Simulation summary

According to r2SCAN, Ni₄SrSi₄ [No. 87] has a magnetic moment of 0.00 μB per atom.
According to r2SCAN, NaNi5O6 [C2/m] has a volume of 9.2 Å³ per atom.
At the r2SCAN+rVV10 level, AcOF [R-3m] shows a magnetic moment of 0.00 μB per atom.
Measurements on CoAs (Pnma) find a formation enthalpy of -56.9 kJ/mol, or -0.295 eV/atom. According to r2SCAN, modderite (CoAs) has a formation energy of -0.19 eV per atom.
At the r2SCAN+rVV10 level, ZnIn2S4 [P63mc] shows a formation energy of -0.76 eV per atom.
At the r2SCAN+U level, CrLi₂Cl₄ [No. 12] shows a density of 2.48 g/cm³ and an energy above competing phases of 7 meV/atom.
At the r2SCAN+rVV10 level, Na₂CsBO₃ [No. 59] shows a magnetic moment of 0.00 μB per atom.
According to HSE06, Ca2Zr5O12 [P1] has a calculated band gap of 5.45 eV.
According to PBE, TiSb₂ [No. 140] has a density of 7.37 g/cm³, an energy above competing phases of -52 meV/atom, a cohesive energy of 3.95 eV/atom and a states at Fermi level of 0.23 per eV per atom.
When RbF (Fm-3m) is measured, the band gap is 10.3 eV. At the HSE06 level, RbF [Amm2] shows a calculated least direct gap of 7.84 eV.
At the r2SCAN+rVV10 level, MoIBr3 [P21/m] shows a largest atomic moment of 1.88 μB and a magnetisation of 0.00 T.
According to r2SCAN+rVV10, BiTlCs₂F₆ [No. 225] has a density of 5.76 g/cm³ and a cohesive energy of 3.81 eV/atom.
According to PBEsol, ScCd₃CsS₅ [No. 160] has a rise of pressure for each kelvin at fixed volume and 300 K by PBEsol of 1.54 MPa/K.
At the r2SCAN level, Be2ScF7 [C2/m] shows a density of 1.94 g/cm³, an energy above competing phases of 43 meV/atom and a cohesive energy of 5.54 eV/atom.
According to r2SCAN+U, CrScO₂ [No. 166] has a density of 4.03 g/cm³ and an energy above competing phases of 197 meV/atom.
According to r2SCAN, Yb2CuAgSb2 [P3m1] (no spin) has a density of 9.17 g/cm³, a cohesive energy of 3.40 eV/atom and a states at Fermi level of 0.198 per eV per atom.